With r2SCAN, we obtain for Nb$_2$YKO$_6$ in I$\bar{4}$2m, No. 121 (on the lattice of KLaNb2O6) a density of states within about 0.2 eV of the Fermi level of 0.390 states/eV per atom. With MACE-MPA-0 (machine-learned potential), we obtain for Mo$_5$Sb$_4$ in I4/m, No. 87 a formation energy of 0.08 eV/atom. With HSE06, we obtain for Ir$_3$Ru$_3$V$_2$ in R$\bar{3}$m, No. 166 (+1.8% shear strain between [0001] and [11-20]) (remark: doubtful: the k-mesh, or the interpolation on it, may be too coarse) a density of states within about 0.2 eV of the Fermi level of 0.632 states/eV per atom. Calculations on TaVCo6 in Pmm2 with OFR2 (remark: doubtful) yield a net magnetic moment of 0.64 μB/atom. With LDA+SOC, we obtain for Zn$_3$Au$_2$Ni$_3$ in P$\bar{4}$m2, No. 115 a density of states within about 0.2 eV of the Fermi level of 0.423 states/eV per atom. Calculations on Pd2PtCd2O8 in C2/m with MACE-MPA-0 (machine-learned potential) yield a bulk modulus of 98 GPa. Calculations on AsP3 in R3m (-1.5% biaxial strain in the (0001) plane) with r2SCAN+D3(BJ) yield a calculated band gap of 0.00 eV. Calculations on Ti2Cu2WRu3 in P4mm with SevenNet-0 (machine-learned potential) yield a volume of 14.4 Å³/atom. With HSE06, we obtain for ordered Rb$_{0.5}$K$_{0.5}$P$_3$ in P4/nbm, No. 125 a calculated band gap of 1.91 eV. Calculations on PbAuTeF in P4/nmm, No. 129 with PBEsol yield a density of 10.63 g/cm³, a mean distance to the nearest neighbour of 2.718 Å, a lattice constant a of 4.149 Å and a mean distance from the Au site to its 8 nearest neighbours of 2.908 Å. With HISS, we obtain for AlCo$_3$WMo$_2$Ge$_2$ in Pm, No. 6 a density of states within about 0.2 eV of the Fermi level of 0.496 states/eV per atom. Calculations on Ba$_3$GeS$_4$ in P4/mmm, No. 123 (on the lattice of Ba3SnS4) with r2SCAN yield a mean electron effective mass of 0.29 m_e. Calculations on Au$_5$Ta in P4/mmm, No. 123 with LDA yield a volume of 16.6 Å³/atom. With PET-OMat-S (machine-learned potential), we obtain for NiPt$_{12}$Re$_3$ in P4/mmm, No. 123 a volume of 15.2 Å³/atom. Calculations on BiBa$_2$SbO$_6$ in R$\bar{3}$, No. 148 (+1% biaxial strain in the (0001) plane) with HSE06 yield a volume of 15.8 Å³/atom. Measurements on unstrained BiBa2SbO6 (R-3) find a volume of 15.66 Å³/atom (diffraction). With evGW@r2SCAN, we obtain for Y$_2$SeO$_6$ in I$\bar{4}$2m, No. 121 (on the lattice of Y2SO6) a calculated band gap of 7.53 eV.